Computed values

Compound & Space group & System & Functional & Result & experiment \\
\hline
BaSrYTaO6 & I-4 & - & HSE06 & lattice constant a 5.867 Å; lattice constant c 8.445 Å; density 6.750 g/cm³; mean distance to the nearest neighbour 2.157 Å & - \\
TiTaMo4 & Cmmm & - & r2SCAN & lattice constant a 4.473 Å; lattice constant b 9.640 Å; lattice constant c 4.469 Å; density 10.56 g/cm³; mean distance to the nearest neighbour 2.717 Å & - \\
Sr12Si3GeO4 & Pm & ε_[001] = +3%, uniaxial & r2SCAN & lattice constant a 7.075 Å; lattice constant b 10.07 Å; lattice constant c 7.371 Å; density 4.022 g/cm³; mean distance to the nearest neighbour 2.696 Å; shortest distance from Sr to its first shell of neighbours 2.557 Å & - \\
TiSnPtSe6 & P312 & - & r2SCAN+rVV10 & lattice constant a 6.402 Å; lattice constant c 6.156 Å; density 6.349 g/cm³; mean distance to the nearest neighbour 2.553 Å; shortest distance from Ti to its first shell of neighbours 2.588 Å; longest distance from Ti to its first shell of neighbours 2.588 Å & - \\
Co3Ni2Cu2 & R3m & at a pressure of 6 GPa & r2SCAN & lattice constant a 2.453 Å; lattice constant c 42.65 Å; density 9.441 g/cm³; mean distance to the nearest neighbour 2.437 Å; shortest distance from Cu to its first shell of neighbours 2.453 Å; longest distance from Cu to its first shell of neighbours 2.528 Å & - \\
Sc6CrIr5 & Immm & - & r2SCAN & lattice constant a 4.564 Å; lattice constant b 6.497 Å; lattice constant c 13.72 Å; density 10.47 g/cm³; mean distance to the nearest neighbour 2.786 Å; shortest distance from Ir to its first shell of neighbours 2.773 Å & - \\
BaLaAlO4 & I4mm & - & PBEsol & lattice constant a 3.831 Å; lattice constant c 12.71 Å; density 6.540 g/cm³; mean distance to the nearest neighbour 2.123 Å & - \\
Al7Sb5As2 & R3m & -2% biaxial strain parallel to (0001) & r2SCAN & lattice constant a 4.187 Å; lattice constant c 74.08 Å; density 4.197 g/cm³; mean distance to the nearest neighbour 2.564 Å; shortest distance from Sb to its first shell of neighbours 2.612 Å; longest distance from Sb to its first shell of neighbours 2.668 Å & - \\
Pb3ZrTi2O9 & P4/mmm & at a pressure of 1.5 GPa & r2SCAN & lattice constant a 4.023 Å; lattice constant c 11.95 Å; density 8.175 g/cm³; mean distance to the nearest neighbour 2.131 Å & - \\
Ta11W & Cmmm & - & r2SCAN & lattice constant a 4.660 Å; lattice constant b 13.98 Å; lattice constant c 6.591 Å; density 16.81 g/cm³; mean distance to the nearest neighbour 2.830 Å; shortest distance from W to its first shell of neighbours 2.810 Å & - \\
NbRuCoPt & Pmmm & +1.5% biaxial strain parallel to (001) & r2SCAN & lattice constant a 3.798 Å; lattice constant b 3.828 Å; lattice constant c 3.908 Å; density 13.09 g/cm³; mean distance to the nearest neighbour 2.696 Å; shortest distance from Nb to its first shell of neighbours 2.696 Å & - \\
Cs4RbCuSb2 & R-3m & -1% uniaxial strain along [1-100] & HSE06 & lattice constant a 6.445 Å; lattice constant c 29.70 Å; density 4.271 g/cm³; mean distance to the nearest neighbour 3.356 Å; shortest distance from Sb to its first shell of neighbours 2.520 Å; longest distance from Sb to its first shell of neighbours 2.520 Å & - \\
Xe & Fm-3m & initial structure: fcc & HSE06+D3 & lattice constant a 6.616 Å; density 3.012 g/cm³; mean distance to the nearest neighbour 4.678 Å; shortest distance from Xe to another atom 4.678 Å & a = 6.25 Å (solid, 88 K); Xe (fcc, Fm-3m): density 3.77 g/cm³ \\
Al3Sc2In2N7 & I4/mmm & -0.75% biaxial strain parallel to (001) & r2SCAN & lattice constant a 3.111 Å; lattice constant c 30.50 Å; density 5.609 g/cm³; mean distance to the nearest neighbour 2.065 Å; shortest distance from N to its first shell of neighbours 1.914 Å; longest distance from N to its first shell of neighbours 2.438 Å & - \\
stannite Cu2HgSnSe4 & - & -1% biaxial strain parallel to (001) & r2SCAN & lattice constant a 5.809 Å; lattice constant c 11.64 Å; density 6.445 g/cm³; mean distance to the nearest neighbour 2.467 Å; shortest distance from Cu to its first shell of neighbours 2.412 Å; longest distance from Cu to its first shell of neighbours 2.412 Å & unstrained Cu2HgSnSe4 (tetragonal, I-42m): a = 5.814 Å, density 6.47 g/cm³ (experimental density) \\
As2Te3 & C2/m & - & r2SCAN+D3(BJ) & lattice constant a 6.975 Å; lattice constant b 4.028 Å; lattice constant c 10.11 Å; density 6.230 g/cm³; mean distance to the nearest neighbour 2.850 Å; β of the conventional cell 90.00 ° & As2Te3 (monoclinic, C2/m): density 6 g/cm³ (single crystal, 293 K) \\
In4NAs3 & P3m1 & ε_[0001] = +3%, uniaxial & r2SCAN & lattice constant a 4.095 Å; lattice constant c 13.99 Å; density 5.705 g/cm³; mean distance to the nearest neighbour 2.471 Å; shortest distance from N to its first shell of neighbours 2.184 Å; longest distance from N to its first shell of neighbours 2.426 Å & - \\
C2N2Te3 & Pnma & at a pressure of 2 GPa & r2SCAN+rVV10 & lattice constant a 9.788 Å; lattice constant b 14.14 Å; lattice constant c 4.594 Å; density 4.543 g/cm³; mean distance to the nearest neighbour 1.641 Å; shortest distance from C to its first shell of neighbours 1.164 Å & - \\
GeH3Cl & Cmc21 & at 1 GPa & HSE06+D3 & lattice constant a 6.916 Å; lattice constant b 5.386 Å; lattice constant c 8.125 Å; density 2.438 g/cm³; mean distance to the nearest neighbour 1.650 Å; shortest distance from Ge to its first shell of neighbours 1.512 Å & - \\
BaPd2Sb2 & I4/mmm & - & r2SCAN & lattice constant a 4.739 Å; lattice constant c 11.13 Å; density 7.891 g/cm³; mean distance to the nearest neighbour 2.883 Å; shortest distance from Pd to its first shell of neighbours 2.691 Å; longest distance from Pd to its first shell of neighbours 2.691 Å & a = 4.725, c = 10.772 Å (ThCr2Si2 type) \\
Ti6C5S & C2/m & - & r2SCAN & lattice constant a 5.458 Å; lattice constant b 9.434 Å; lattice constant c 5.434 Å; density 4.782 g/cm³; mean distance to the nearest neighbour 2.127 Å; β of the conventional cell 109.7 ° & - \\
Fe5Co2 & C2/m & ε_[010] = +1.5%, uniaxial & PBEsol & lattice constant a 8.810 Å; lattice constant b 2.841 Å; lattice constant c 6.241 Å; density 8.532 g/cm³; mean distance to the nearest neighbour 2.423 Å; shortest distance from Fe to its first shell of neighbours 2.423 Å & - \\
TiPtNi2Si4 & Pm & -2% uniaxial strain along [001] & r2SCAN & lattice constant a 5.447 Å; lattice constant b 3.448 Å; lattice constant c 5.827 Å; density 7.174 g/cm³; mean distance to the nearest neighbour 2.340 Å; shortest distance from Si to its first shell of neighbours 2.268 Å & - \\
WCo3 & Pm-3n & FM ordering & PBEsol & lattice constant a 4.529 Å; density 12.89 g/cm³; mean distance to the nearest neighbour 2.331 Å & - \\
HRhS2 & Pmn21 & - & r2SCAN+D3(BJ) & lattice constant a 3.540 Å; lattice constant b 7.627 Å; lattice constant c 4.622 Å; density 4.472 g/cm³; mean distance to the nearest neighbour 1.846 Å & - \\
C22H17N & C2 & at a pressure of 3 GPa & HSE06+D3 & lattice constant a 10.47 Å; lattice constant b 11.19 Å; lattice constant c 5.640 Å; density 1.489 g/cm³; mean distance to the nearest neighbour 1.124 Å; shortest distance from H to its first shell of neighbours 1.075 Å & - \\
Cs2KTiF6 & Fm-3m & -0.75% biaxial strain in the (111) plane & r2SCAN & lattice constant a 9.080 Å; density 4.143 g/cm³; mean distance to the nearest neighbour 2.284 Å; shortest distance from Ti to its first shell of neighbours 1.983 Å; longest distance from Ti to its first shell of neighbours 1.983 Å; strain normal to the (111) plane 1.006 % & unstrained Cs2KTiF6 (Fm-3m): a = 9.115 Å (diffraction) \\
GeTa4C4Sn & I-4 & - & r2SCAN & lattice constant a 7.941 Å; lattice constant c 5.115 Å; density 9.918 g/cm³; mean distance to the nearest neighbour 2.127 Å & - \\
NaSrHfNbO6 & F-43m & - & HSE06 & lattice constant a 8.043 Å; density 6.101 g/cm³; mean distance to the nearest neighbour 2.152 Å & - \\
ZnGaSiN3 & Cc & - & r2SCAN & lattice constant a 9.377 Å; lattice constant b 5.426 Å; lattice constant c 5.038 Å; density 5.317 g/cm³; mean distance to the nearest neighbour 1.810 Å; β of the conventional cell 90.03 ° & - \\
AgCuAl2S4 & I-42m & +0.5% biaxial strain parallel to (001) & HSE06 & lattice constant a 5.320 Å; lattice constant c 11.28 Å; density 3.680 g/cm³; mean distance to the nearest neighbour 2.317 Å; shortest distance from Al to its first shell of neighbours 2.279 Å; longest distance from Al to its first shell of neighbours 2.279 Å & - \\
MoCo2Pt & I4/mmm & at 5 GPa & PBEsol & lattice constant a 4.211 Å; lattice constant c 5.579 Å; density 13.73 g/cm³; mean distance to the nearest neighbour 2.526 Å; shortest distance from Mo to its first shell of neighbours 2.526 Å; longest distance from Mo to its first shell of neighbours 2.978 Å & - \\